{"formula": "Cs2KHSe2O8", "sg": "C2/m", "xc": "r2SCAN", "volume [Å³/atom]": 18.3}
{"formula": "In3Ga2As5", "sg": "No. 5", "xc": "SevenNet-l3i5 (machine-learned potential)", "remark": "without LO-TO splitting", "top optical phonon [cm-1]": 218, "experiment": "In0.6Ga0.4As (alloy, F-43m): highest zone-centre phonon = 255 cm⁻¹ (far-infrared reflectivity)"}
{"formula": "C14H10Br4FeS9", "sg": "No. 2", "xc": "PET-OMat-S+D3(BJ) (machine-learned potential)", "remark": "without LO-TO splitting", "top optical phonon [cm-1]": 3075}
{"formula": "Mn7Ru", "sg": "No. 139", "case": "in the unit cell of V7Ru", "xc": "LDA (VWN)", "density of states within about 0.2 eV of the Fermi level [states/eV per atom]": 2.224, "spin polarisation near the Fermi level [%]": 64.70, "largest spin moment on one atom [μB]": 2.009}
{"formula": "Ni2SiGe", "sg": "No. 225", "case": "at a pressure of 4 GPa", "xc": "rev-vdW-DF2", "calculated band gap [eV]": 0.00}
{"formula": "RhTi7", "sg": "No. 225", "xc": "rMS-RPBEl", "calculated band gap [eV]": 0.00}
{"formula": "Ta4Mo3", "sg": "C2/m", "xc": "TM", "remark": "doubtful: it includes the strain energy of another functional's geometry", "energy of formation [eV/atom]": -0.16}
{"formula": "InGeTe2", "sg": "No. 74", "xc": "PET-MAD-S 1.6 (machine-learned potential)", "transverse speed of sound in a polycrystal [km/s]": 1.968, "elastic Debye temperature [K]": 213.3}
{"formula": "HgPbZn2Te4", "sg": "No. 12", "xc": "PET-OMAD-S (machine-learned potential)", "volume [Å³/atom]": 26.1}
{"formula": "C2H6Cu", "sg": "P21/c", "xc": "LDA", "density of states within about 0.4 eV of the Fermi level [states/eV per atom]": 0.084}
{"formula": "CuMn3Ag2", "sg": "No. 6", "xc": "HISS", "net moment [μB/atom]": 0.65}
{"formula": "TiPtAl", "sg": "No. 194", "xc": "PBEsol", "volume [Å³/atom]": 15.0}